{"compound": "Hf2O6SnSr", "space_group": "R3, no. 146", "method": "G0W0+BSE", "real part of the complex refractive index at 589 nm with excitonic effects": 2.100}
{"compound": "Ag2AlAu", "space_group": "P4/mmm, no. 123", "method": "PBEsol", "lowest zone-center optical phonon frequency (negative if imaginary) [cm-1]": 76.39}
{"compound": "CaOSnSr2", "space_group": "P4/mmm, no. 123", "method": "r²SCAN", "formation energy from the elements [eV per atom]": -1.7}
{"compound": "cotunnite HfO2", "space_group": "Pnma", "system": "+1% uniaxial strain along [010]", "method": "PET-MAD-S 1.6 (machine-learned potential)", "energy difference ΔE with respect to the unstrained lattice [meV atom⁻¹]": 0.985, "applied uniaxial stress (σ > 0 for tension) [GPa]": 3.048}
{"compound": "Al4Pd5Y", "space_group": "P4/mmm, no. 123", "system": "+1.5% uniaxial strain along [100]", "method": "HSE06", "remark": "doubtful: differences from other cells or methods may come from unequal k-meshes, smearings or other settings", "energy difference ΔE with respect to the unstrained lattice [meV atom⁻¹]": 0.412, "applied uniaxial stress (σ > 0 for tension) [GPa]": 0.420}
{"compound": "C3La2V2", "space_group": "C2/m, no. 12", "method": "PBEsol", "atomic volume [Å³/atom]": 16}
{"compound": "NbVRu4Zn2", "space_group": "P4/mmm", "system": "+1% uniaxial strain along [110], other dimensions held", "method": "r²SCAN", "computed Eg [eV]": 0.0}
{"compound": "strontium aluminum niobate (Sr2AlNbO6)", "space_group": "Fm-3m, no. 225", "method": "HSE06", "computed Eg [eV]": 4.6}
{"compound": "GaCdBi2", "space_group": "Fm-3m", "method": "rMS-RPBEl", "remark": "doubtful", "density of states within about 0.2 eV of the Fermi energy [states/eV per atom]": 0.469, "average vF [10⁵ m/s]": 9.987}
{"compound": "antimony tritelluride (Sb2Te3)", "space_group": "P-3m1, no. 164", "system": "+1% uniaxial strain along [1-100]", "method": "SCAN+rVV10", "energy difference ΔE with respect to the unstrained lattice [meV atom⁻¹]": 0.584, "applied uniaxial stress (σ > 0 for tension) [GPa]": 0.568}
{"compound": "CN5O2Rb", "space_group": "Cc, no. 9", "method": "r²SCAN", "atomic volume [Å³/atom]": 15, "experimental value": "volume = 14.79 Å³/atom (100 K, diffraction)"}
{"compound": "yttrium hypocarbide electride", "space_group": "R-3m, no. 166", "method": "r²SCAN", "unit-cell parameter a [Å]": 3.620, "c [Å]": 18.36, "density [g/cm^3]": 4.537, "nearest-neighbor distance averaged over all atoms [Å]": 2.487, "distance from yttrium to the closest atom in its first coordination shell [Å]": 2.487, "largest Y–ligand distance in the first coordination shell [Å]": 2.487, "experimental value": "a = 3.617, c = 17.96 Å (anti-CdCl2 type)"}
{"compound": "C4H5N3O2", "space_group": "P1, no. 1", "system": "at 2 GPa", "method": "rVV10", "remark": "doubtful: it relaxed to a cell whose proportions differ from the given one's by over 8%", "computed smallest valence-to-conduction band gap at the same k-point [eV]": 1.789}
{"compound": "C5H7N11O6", "space_group": "P-1, no. 2", "system": "at 0.5 GPa", "method": "rVV10", "lowest zone-center optical phonon frequency (negative if imaginary) [cm-1]": 36.78}
{"compound": "HgPbSe2", "space_group": "P-4m2, no. 115", "system": "on the lattice of CdHgSe2", "method": "PBEsol", "nearest-neighbor distance averaged over all atoms [Å]": 2.626, "⟨dNN⟩ (Pb site, 4-fold coordination) [Å]": 2.768}
{"compound": "MoO12Sb6", "space_group": "R-3, no. 148", "method": "LDA", "remark": "doubtful", "harmonic mean of the directional hole effective masses [m0]": 1.236}